Simulation summary

Within vdW-DF2, ordered In0.2Ga0.8Sb (R3m) is found to have a cell volume per atom of 34.5 Å³ per atom.
Within PET-OMAD-S (machine-learned potential), ordered W0.5Mo0.5Pt (P4/mmm) (remark: without LO-TO splitting) is found to have a top zone-centre optical mode of 221 cm⁻¹.
Within PET-OMat-S (machine-learned potential), rock-salt MgSe (-3% uniaxial strain along [111]) is found to have an E(ε) − E(0) of 6.146 meV atom⁻¹ and a σ (uniaxial, tension positive) of -3.071 GPa.
LaYO3 (P3m1) (-2.25% biaxial strain in the (0001) plane, other dimensions held) was studied in sX-LDA, where its calculated minimum direct energy gap equals 5.808 eV.
Within PET-OMat-S (machine-learned potential), Zr2AuAs4 (P-4m2) (remark: without LO-TO splitting) is found to have a top zone-centre optical mode of 219 cm⁻¹.
Within DFT-r2SCAN, PdIn2 (P4/nmm) is found to have a ρ0λ along c of 33.13 10⁻¹⁶ Ω m².
Ni3PdC (Pm-3m) was studied in rSCAN, where its cell volume per atom equals 10.7 Å³ per atom.
Within MACE-MPA-0+D3(BJ) (machine-learned potential), ordered Bi2S0.5Se1.5Te (R3m) is found to have a lowest ω_opt(Γ) (< 0 if imaginary) of 18.13 cm⁻¹.
GeClBr (C2/m) (at 2 GPa) was studied in RS-DDH, where its calculated minimum direct energy gap equals 3.490 eV.
Ba2LaZrO6 (C2/m) (-1.6% uniaxial strain along [010]) was studied in DFT-HSE06, where its calculated VBM–CBM gap equals 0.00 eV.
ordered Cs0.5Rb0.5HBr2 (I422) was studied in DFT-PBEsol, where its ΔEf equals -1.18 eV/atom.
Within DFT (LDA), Cd4SnSe5 (Imm2) (remark: doubtful: it includes the strain energy of another functional's geometry) is found to have a ΔEf of -0.41 eV/atom.
Within DFT-r2SCAN, Cs2RuClBr5 (I4mm) is found to have a largest on-site spin moment of 1.481 μ_B.
Within r2SCAN+D3(BJ)-ATM, Ti3Mo (Cmmm) is found to have a calculated VBM–CBM gap of 0.00 eV.
Within DFT-HSE06, ordered Cd0.25Hg0.25Zn0.5Se (I-4) is found to have a calculated VBM–CBM gap of 1.36 eV.
2H-YCuO2 (P63/mmc) was studied in DFT-PBEsol (remark: without LO-TO splitting), where its top zone-centre optical mode equals 730 cm⁻¹.
Within DFT-HSE06, BaNi2P2 (I4/mmm) (at 3 GPa) is found to have a mean density of states in a window of roughly ±0.2 eV centred on EF of 0.479 states/eV per atom.
Within DFT-PBEsol, SrPdH2 (R-3m) (remark: without LO-TO splitting) is found to have a top zone-centre optical mode of 1847 cm⁻¹.
Within DFT-PBEsol, SrZn2In (F-43m) is found to have a cell volume per atom of 22.2 Å³ per atom.
RbClF (I4/mmm) was studied in DFT-PBEsol, where its ΔEf equals -1.88 eV/atom.
Pb2TeSe4S2 (C2) was studied in DFT (LDA) (remark: doubtful: it includes the strain energy of another functional's geometry), where its ΔEf equals -0.12 eV/atom.
AgAlSe2 (P42/m) was studied in PBEsol+D3(BJ) (remark: doubtful: it relaxed to a cell whose proportions differ from the given one's by over 8%), where its calculated VBM–CBM gap equals 2.06 eV. Measurements on AgAlSe2 (I-42d) find a band gap of 2.55 eV.
SrTiIrIn (F-43m) was studied in DFT-PBEsol, where its cell volume per atom equals 19.1 Å³ per atom.
Within PBEsol+DMFT, Ta2MnFeRu4 (I4/mmm) is found to have a maximum dynamically screened moment of a d shell in the paramagnetic state of 3.512 μ_B and a maximum short-time (τ = 0) d-shell moment of 3.698 μ_B.